Formula, Space group, Method, Volume [Å³/atom], expt.
GaSnBr5, Cc, r2SCAN+rVV10, 34.5, -
Ag5Ga4, Immm, r²SCAN, 17.0, -
(C3H5ON2)(NO3), No. 9, r2SCAN+rVV10, 8.9, "volume 9.47 Å³/atom (173 K, diffraction)"
CsTlO, C2/m, r2SCAN+rVV10, 27.4, -
NaCuCoF5, P-1, r2SCAN+U, 12.2, -
Y2Au12Si7, P-3, r²SCAN, 18.1, -
Ti3PdO, No. 221, r²SCAN, 13.6, -
BaLaCuTeS2, No. 63, r2SCAN+rVV10, 29.2, -
KAg2F6, No. 123, r²SCAN, 16.4, -
CsLu2F7, No. 65, r²SCAN, 16.9, -
MgGeSe3, No. 11, r2SCAN+rVV10, 26.0, -
RhSn2, No. 140, r²SCAN, 19.7, volume 19.25 Å³/atom (diffraction)
ZnInGaTe4, I-4, r2SCAN+rVV10, 32.0, -
BaMg2(PO4)2, No. 147, r²SCAN, 15.3, -
LiTl3S2, No. 12, r2SCAN+rVV10, 26.6, -
Hg3SnSe2F6, C2/m, r²SCAN, 19.1, -